Q: What does Boltzmann equation in the hybrid HSE06 give for Cr2S3 [R-3c] (temperature: 300)?
A: The mean width of the phonons, as a share of their frequency, at 300 K by the Boltzmann equation in HSE06 is 0.31 % and the share of the lattice thermal conductivity that is tunnelling between modes at 300 K by the Boltzmann equation in HSE06 is 0.66 %.

Q: What does r2SCAN+U give for O9Ta2V4 [P3c1]?
A: The bulk modulus is 174 GPa.

Q: What does r2SCAN meta-GGA give for TaMo3 [P4/mmm]?
A: The formation energy is -0.1 eV per atom.

Q: What does G0W0 with spin-orbit coupling give for ordered Hg0.2Zn0.8Te [R3m]?
A: The theoretical band gap is 1.3 eV.

Task: estimate the r2SCAN+rVV10 result for ordered Hg0.5Cd0.5P2 [C222_1].
Answer: shear modulus 25 GPa and Young's modulus 63 GPa

Q: What does r2SCAN+rVV10 give for NiSe6Ta2 [P-3m1]?
A: The density is 7.81 g/cm³, the energy above competing phases is 35 meV/atom, the cohesive energy is 4.93 eV/atom and the states at Fermi level is 0.45 per eV per atom.

Q: What does r2SCAN meta-GGA give for the (101) surface plane of lambda-BNdO3?
A: The surface energy is 0.9 J/m².

Task: estimate the r2SCAN+rVV10 result for AsSe4Te [C2/m].
Answer: plasma frequency along a 2.95 eV, plasma frequency along b 3.56 eV, plasma frequency along c 3.49 eV and highest plasma frequency of any direction 3.56 eV

Q: What does r2SCAN+U give for TiV2O7 [P21/c]?
A: The shear modulus is 32 GPa and the Young's modulus is 76 GPa.

Task: estimate the r2SCAN meta-GGA result for the (413) surface plane of Bi7La9O16Se8 [Amm2].
Answer: surface energy 0.7 J/m²

Task: estimate the r2SCAN meta-GGA result for Hf4Pd5Sn4 [P-43m].
Answer: magnetic moment 0.0 μB per atom

As measured, CoO (Fm-3m) has a volume of 9.68 Å³/atom (diffraction).
Q: What does r2SCAN+U give for rock-salt CoO [Fm-3m]?
A: The volume is 10 Å³ per atom.